Calculated properties

[HSE] kotulskite (PdTe) (P63/mmc), (10-10) surface, 10.8 Å film: computed band gap = 0.00 eV; vs experiment: bulk PdTe (P63/mmc): band gap = 0 eV (a metal, no gap)
[r²SCAN] Ag₅Au₆Ge (010) surface (C2/m), 4.3 Å film: nearest-neighbor distance averaged over all atoms = 2.818 Å, vertical distance between the film's topmost and bottommost nuclei = 2.822 Å, shortest interatomic contact = 2.786 Å
[PET-OMat-S+D3(BJ) (machine-learned potential)] BaPdSeS (P21/m): mean atomic volume = 26.3 Å3/atom
[vdW-DF-cx] Pb₇S₂Se₂Te₃ (C2/m), neutral Liᵢ defect, 42-atom cell (remark: doubtful): total spin magnetic moment of the cell = 0.002 Bohr magnetons, largest local spin magnetic moment μ_spin = 0.000 Bohr magnetons
[PET-MAD-S 1.6 (machine-learned potential)] Ag₈HfSc₁₀Zr (I4/mmm): speed of sound (shear waves, polycrystal) = 2.383 km/s, Debye temperature Θ_D from the average sound velocity = 288.0 K
[r²SCAN] AsLa₂Pt (Cmcm): DOS within ~0.2 eV of E_F = 0.683 states/eV per atom
[BLYP] GaSSe₃Zr₂ (C2/m) (remark: doubtful: it includes the strain energy of another functional's geometry): energy of mixing ΔE_mix (reference states: Zr₂GaSe₄ and Zr₂GaS₄, both in space group P2/m) = 4.310 meV atom⁻¹
[GGA-PBEsol] Co₂Si₄TiW (P2/m): computed band gap = 0.00 eV
[r²SCAN] Co₇Ge₆Ti₄ (Im3̄m), Ga_Co defect (6-fold site), 1 in 14: DOS within ~0.4 eV of E_F = 0.856 states/eV per atom
[GGA-PBEsol] Bi₂Br₇Rb (100) surface (P1̄), 14.7 Å film: IP = 6.58 eV
[r2SCAN+D3(BJ)] Br₂IInK (P1): energy of mixing ΔE_mix (reference states: KInI₃ and KInBr₃, both in space group R3) = 2.650 meV atom⁻¹
[AM05] Sc2HfGe2 (P4/mbm), (100) surface, 14.2 Å film: DOS within ~0.2 eV of E_F = 1.163 states/eV per atom
[MEAM (force field)] Ca4Mg (P-421c): bulk modulus B_0 = 19 GPa
[BEEF-vdW] Hf4CuZn (P4/mcc), (101) surface, 5.9 Å film (remark: doubtful: it includes the strain energy of another functional's geometry): γ_surf = 1.84 J m⁻²
[r²SCAN] Ca₂CuGa₄Pt₃ (P4̄m2), neutral Ca_Pt defect (4-fold site), 30-atom cell: DOS within ~0.4 eV of E_F = 0.462 states/eV per atom
[GGA-PBEsol] BiCuO₃, film with its surfaces parallel to the (100) planes, about 10 Å thick (on the ordered crystal's own axes), with As for the outermost Bi: nearest-neighbor distance averaged over all atoms = 1.910 Å, distance between the outermost atomic planes = 8.541 Å, minimum distance d_min from a substitution site to any atom in the rest of the slab = 1.801 Å